wurtzite GaN (space group P63mc) | PET-OMAD-S (machine-learned potential) | shear modulus (VRH average) 102.5 GPa | VRH-averaged elastic modulus E 258.9 GPa | stiffness matrix element C11 333.5 GPa | stiffness matrix element C12 130.2 GPa | stiffness matrix element C13 86.30 GPa | stiffness matrix element C33 366.8 GPa; vs measured: shear modulus = 123 GPa (isotropic average of measured elastic constants), Young's modulus = 295 GPa (nanoindentation), C11 = 390 GPa (wurtzite), C12 = 145 GPa (wurtzite, single crystal, bulk), C13 = 106 GPa (single crystal, 300 K), C33 = 379 GPa (wurtzite)
trigonal CaZn$_2$P$_2$ (space group P$\bar{3}$m1) | PET-OMAD-S (machine-learned potential) | shear modulus (VRH average) 44.42 GPa | VRH-averaged elastic modulus E 110.5 GPa | stiffness matrix element C11 150.5 GPa | stiffness matrix element C12 39.54 GPa | stiffness matrix element C13 39.87 GPa | stiffness matrix element C33 113.3 GPa
PbF2 (space group Fm-3m), at 5 GPa | PET-OMAD-S (machine-learned potential) | shear modulus (VRH average) 19.70 GPa | VRH-averaged elastic modulus E 55.27 GPa | stiffness matrix element C11 122.2 GPa | stiffness matrix element C12 80.95 GPa | stiffness matrix element C44 19.09 GPa | Poisson's ratio ν$_H$ in the Hill approximation 0.403; vs measured: PbF2 (cubic, Fm-3m) at ambient pressure: C12 = 47.2 GPa (single crystal, 300 K), C44 = 24.54 GPa (single crystal, 300 K); PbF2 (fluorite, Fm-3m) at ambient pressure: shear modulus = 22.97 GPa (300 K, Hill average of single-crystal elastic constants, ultrasonic pulse), C11 = 88.8 GPa (single crystal), Poisson's ratio = 0.333 (single crystal, 300 K, Hill average of single-crystal constants, ultrasonic pulse); PbF2 (β, Fm-3m) at ambient pressure: Young's modulus = 60.6 GPa
InGaN2 (space group P-4m2), -2.4% uniaxial strain along [001] | DFT (PBEsol) | shear modulus (VRH average) 72.51 GPa | VRH-averaged elastic modulus E 189.4 GPa | stiffness matrix element C11 283.3 GPa | stiffness matrix element C12 69.81 GPa | stiffness matrix element C13 138.4 GPa
trigonal BaAlGeH (space group P3m1), +1% isotropic strain within the (0001) plane | DFT (PBEsol) | shear modulus (VRH average) 39.00 GPa | VRH-averaged elastic modulus E 91.79 GPa | stiffness matrix element C11 121.8 GPa | stiffness matrix element C12 25.11 GPa | stiffness matrix element C13 23.99 GPa
rock-salt RbCl (space group Fm-3m) | DFT (PBEsol) | shear modulus (VRH average) 8.41 GPa | VRH-averaged elastic modulus E 21.60 GPa | stiffness matrix element C11 39.32 GPa | stiffness matrix element C12 5.39 GPa | stiffness matrix element C44 5.04 GPa | Poisson's ratio ν$_H$ in the Hill approximation 0.284; vs measured: shear modulus = 7.75 GPa (rock salt, 298 K, Hill average of single-crystal elastic constants, ultrasonic pulse), Young's modulus = 21 GPa (cubic, polycrystal, 293 K), C11 = 36.53 GPa (300 K), C12 = 6.1 GPa (rock salt, single crystal), C44 = 4.78 GPa (300 K), Poisson's ratio = 0.296 (rock salt, 300 K, Hill average of single-crystal elastic constants, resonance)
hexagonal rhodium aluminide (space group P6$_3$/mmc) | PET-OMat-S (machine-learned potential) | shear modulus (VRH average) 65.76 GPa | VRH-averaged elastic modulus E 173.8 GPa | stiffness matrix element C11 230.9 GPa | stiffness matrix element C12 89.90 GPa | stiffness matrix element C13 135.6 GPa | stiffness matrix element C33 315.9 GPa
tetragonal GeSiC$_2$ (space group P$\bar{4}$m2) | DFT (PBEsol) | shear modulus (VRH average) 167.3 GPa | VRH-averaged elastic modulus E 394.2 GPa | stiffness matrix element C11 461.1 GPa | stiffness matrix element C12 26.78 GPa | stiffness matrix element C13 127.4 GPa
Ta2VB6 (space group R-3m) | PET-OMAD-S (machine-learned potential) | shear modulus (VRH average) 208.9 GPa | VRH-averaged elastic modulus E 491.3 GPa | maximum zone-centre vibrational frequency of the computational cell 871.6 cm-1 | TaB$_2$–VB$_2$ mixing energy (P6/mmm endmembers as reference) 15.11 meV/atom | Poisson's ratio ν$_H$ in the Hill approximation 0.176 | polycrystalline P-wave velocity 7.215 km s⁻¹
orthorhombic VZrTi$_2$N$_2$ (space group Amm2) | PET-OMAD-S (machine-learned potential) | shear modulus (VRH average) 128.9 GPa | VRH-averaged elastic modulus E 320.5 GPa | Poisson's ratio ν$_H$ in the Hill approximation 0.244 | polycrystalline P-wave velocity 8.026 km s⁻¹ | v$_t$ (polycrystal) 4.672 km s⁻¹ | Θ$_D$ (elastic) 665.5 K
rhombohedral InScAl$_2$N$_4$ (space group R$\bar{3}$m) | PET-OMAD-S (machine-learned potential) | shear modulus (VRH average) 140.5 GPa | VRH-averaged elastic modulus E 346.0 GPa | stiffness matrix element C11 432.6 GPa | stiffness matrix element C12 143.5 GPa | stiffness matrix element C13 78.27 GPa | stiffness matrix element C33 465.2 GPa
rhombohedral MoTaC$_2$ (space group R3m) | PET-MAD-S 1.6 (machine-learned potential) | shear modulus (VRH average) 39.98 GPa | VRH-averaged elastic modulus E 113.2 GPa | stiffness matrix element C11 295.4 GPa | stiffness matrix element C12 237.6 GPa | stiffness matrix element C13 183.3 GPa | stiffness matrix element C33 257.6 GPa